## cubic Tl18Na15K6H (No. 200)
r2SCAN results
K0: 18 GPa

## orthorhombic WFe2O6 (No. 58)
r²SCAN+U results
heat of formation: -1.85 eV atom⁻¹

## triclinic C14H18Cl2N2Pd (No. 2)
r²SCAN+rVV10 results
me*[001]: 4.5 m₀
electron effective mass at 27° from [110]: 49 m₀

## orthorhombic RuTlCsF6 (No. 44)
r²SCAN shifted to the HSE06 gap results
refractive index at 589 nm for light polarized along a: 1.62
b-axis refractive index at 589 nm: 1.62
refractive index along the c axis at 589 nm: 1.63

## rhombohedral Pb3SrI8 (No. 166)
r²SCAN+rVV10 results
Pb–I nearest-neighbor distance: 3.24 angstrom
Sr–I nearest-neighbor distance: 3.27 angstrom

## trigonal GaPtPdLa (No. 164)
r2SCAN results
electric field gradient (EFG) Vzz at lanthanum nuclei: -9.95 ×10²¹ V/m²
EFG asymmetry parameter η at the La site: 0.00
magnitude of CQ(La): 49.6 MHz
position of the highest-frequency peak in the lanthanum NQR spectrum: 10.6 MHz
electric field gradient (EFG) Vzz at palladium nuclei: 8.59 ×10²¹ V/m²
EFG asymmetry parameter η at the Pd site: 0.00

## tetragonal MnO2 (No. 84)
r²SCAN+U results
atomic volume: 13.9 A^3/atom
expt.: MnO2 (P42/mnm): volume 9.24 Å³/atom (diffraction)

## tetragonal Zn4Er8Ba5O21 (No. 87)
r2SCAN results
bulk modulus divided by modulus of rigidity: 2.11
speed of sound (longitudinal): 5.21 km/s
shear wave velocity: 2.81 km/s
Debye sound velocity vD: 3.13 km/s
Debye temperature θD: 389 K
κL,min: 1.0 W m-1 K-1

## monoclinic Sn2Au6Si (No. 14)
r2SCAN results
average Bader charge of Au: -0.44 e
average Bader charge of Sn: 0.78 e
average Bader charge of Si: 1.09 e

## tetragonal Rh5ScY4 (No. 123)
r2SCAN results
remark: metallic, and in good metals electrons carry most of the heat
bulk modulus divided by modulus of rigidity: 3.21
speed of sound (longitudinal): 4.68 km/s
shear wave velocity: 2.20 km/s
Debye sound velocity vD: 2.47 km/s
Debye temperature θD: 275 K
κL,min: 0.70 W m-1 K-1

## monoclinic Pd2CaF6 (No. 15)
r2SCAN results
electric field gradient (EFG) Vzz at calcium nuclei: 3.22 ×10²¹ V/m²
EFG asymmetry parameter η at the Ca site: 0.43
magnitude of CQ(Ca): 3.18 MHz
position of the highest-frequency peak in the calcium NQR spectrum: 0.668 MHz

## hexagonal Al6Ga2Mn (No. 189)
r2SCAN results
magnitude of CQ(Ga): 25.5 MHz
position of the highest-frequency peak in the gallium NQR spectrum: 12.7 MHz

## orthorhombic In4Pd5Ba2 (No. 69)
r2SCAN results
Re(ε) at 633 nm: -6.4
absorptive part ε2 of the complex permittivity for 633 nm light: 11

## ScPt3Al2 (P63/mmc)
r2SCAN results
product of resistivity and electron mean free path along the least favourable axis: 30.8 ×10⁻¹⁶ Ω m²

## rhombohedral ZrYPSe (No. 160)
r2SCAN results
absorption cross section per unit volume of a small sphere in water from 400 to 700 nm: 20 μm²/μm³
absorption cross section per unit volume of a small sphere in water from 700 to 1350 nm: 7.9 μm²/μm³

## Sr3Zn3Ga2 (Cmcm)
r2SCAN results
plasma frequency: 2.96 eV
rms Fermi velocity ⟨v_F²⟩^(1/2): 4.11 ×10⁵ m/s
ρ0λ product: 24.8 ×10⁻¹⁶ Ω m²
plasma frequency along the direction where it is lowest: 2.03 eV
max. plasma freq.: 3.60 eV
ρλ product along the best axis: 16.4 ×10⁻¹⁶ Ω m²